At the HSEsol level, a two-dimensional structure of Ti3SSe5 shows a CBM depth below vacuum of 5.4 eV.
At the r2SCAN level, the point defect Ga_Mg in magnesium (Fm-3m) (substitution level 1/27) shows a lattice parameter along the a axis of 4.461 angstrom, a mean distance between the dopant and its 12 nearest neighbours of 3.109 angstrom and a volumetric strain based on volume per atom of -1.443 %.
At the LDA level, the (100) facet of intermetallic AuGa (Pnma) (9.3 Å thin film) shows a DOS near EF (about ±0.2 eV) of 0.378 states/eV per atom.
According to HSE06+D3(BJ), the (11-20) facet of cadmium zinc sulfide (Cd2ZnS3) (P3m1) (8.1 Å thin film) has a CBM depth below vacuum of 3.8 eV.
In experiments on InGaZnO4 (R-3m), the band gap is 3.5 eV (single crystal). At the PBE0 level, IGZO (Imma) shows a calculated band gap Eg of 4.1 eV.
Measurements on CdSe (P63mc) find an ionisation energy of 6.6 eV (photoemission threshold). At the PBE level, the (10-10) surface of wurtzite CdSe (P63mc) (15.2 Å film) shows a VBM depth below vacuum of 5.7 eV.
According to PBE, magnesium tin nitride (P-6m2) has an average volume per atom of 13 Å³/atom.
According to PBE, Co substituting for Cu in AgCuS (Cmcm) (under +1.5% of biaxial strain in the (001) plane, 1 in 8) has a calculated electronic gap between occupied and empty levels of 0.000 eV.
Experiment gives Sn3N4 (γ, spinel, Fd-3m) a shear modulus of 64 GPa (nanoindentation). According to PBEsol, β-tin nitride (P63/m) has an isotropic shear modulus μ (Hill approximation) of 32.40 GPa, a Hill Young's modulus EH of 88.99 GPa, an elastic stiffness c11 of 145.9 GPa, an elastic stiffness c12 of 109.1 GPa, an elastic stiffness c13 of 73.63 GPa and an elastic stiffness c33 of 263.2 GPa.
According to r2SCAN+rVV10, the point defect Nb_Mo (site 2 of 2) in titanium molybdenum sulfide (TiMo3S8) (P-6m2) (doped with 8.33% niobium) has a lattice parameter along the a axis of 3.224 angstrom, a cell length c of 24.48 angstrom, a mean distance between the dopant and its 6 nearest neighbours of 2.442 angstrom and a volumetric strain based on volume per atom of 0.289 %.
According to PET-OMat-S+D3(BJ) (machine-learned potential), ordered Sb2Se1.5Te1.5 (Pm) has an average volume per atom of 29 Å³/atom.
At the SevenNet-l3i5 (machine-learned potential) level, CuAlTe2 (R-3m) shows an average volume per atom of 22 Å³/atom.
At the PBEsol level, the neutral point defect As_Cd (4-fold site) in Cd2AsBr (P3m1) (36-site supercell) shows an average nearest-neighbor outward relaxation at the defect site of -0.034 angstrom and a displacement d_max of the most displaced host atom of 0.385 angstrom.
Experiment gives SnAu (P63/mmc) a = 4.32, c = 5.53 Å (NiAs type) and a density of 11.6 g/cm³ (NiAs type). According to PBE, delta-SnAu (P63/mmc) has a lattice parameter along the a axis of 4.414 angstrom, a cell length c of 5.659 angstrom, a mass density of 10.98 g/cm^3, an average nearest-neighbour interatomic distance of 2.872 angstrom and a smallest interatomic separation of 2.829 angstrom.
According to SevenNet-0 (machine-learned potential), the point defect Bi_Ti (6-fold site) in NbTi2CAs2 (P3m1) (substitution level 1/8) has a ΔE_sub of 3.4 eV.
At the HSE06@PBE level, the (10-10) facet of Zn3SnMg2S3Se3 (P31m) (18.1 Å thin film) shows a VBM depth below vacuum of 5.2 eV.
At the PET-OMat-S (machine-learned potential) level, GaInNAs (P3m1) shows a formation energy of 0.2 eV atom⁻¹.
According to PBEsol, scandium aluminum indium oxide (ScAl2InO6) (Cm) has a formation energy of -2.8 eV atom⁻¹.
According to revTPSS, Al substituting for Si (site 3 of 5) in SnSi5C6 (Cm) (1 in 10) (remark: doubtful: it includes the strain energy of another functional's geometry) has a ΔE_sub of 1.3 eV.
At the PBEsol level, TiGe2O6 (C222) shows an ε∞ (isotropic average) of 2.958 and a long-wavelength index of refraction (isotropic average) of 1.720.
At the PET-MAD-S 1.6 (machine-learned potential) level, the (010) surface of Mg3ZnIn2 (P-62m) (14.9 Å film) shows a surface energy of 0.6 J/m².
At the RPBE level, the (010) facet of intermetallic Fe3Co2Ni (Cmmm) (17.5 Å thin film) (remark: doubtful: it includes the strain energy of another functional's geometry) shows a surface energy of 2.4 J/m².
At the PBE level, a film with its surfaces parallel to the (100) planes of intermetallic Au3In (thickness ≈ 7 Å, Li substituted for the outermost Au) shows a work function Φ of 3.5 eV.
According to PBE, ordered Hg0.6Zn0.4Se0.2Te0.8 (Cm) has an isotropic shear modulus μ (Hill approximation) of 15.96 GPa, a Hill Young's modulus EH of 42.12 GPa, a polycrystalline Poisson's ratio ν (Hill average) of 0.319, a polycrystalline longitudinal sound velocity of 2.982 km s⁻¹, an isotropic aggregate VS of 1.536 km s⁻¹ and a Debye temperature from elastic constants of 160.6 K.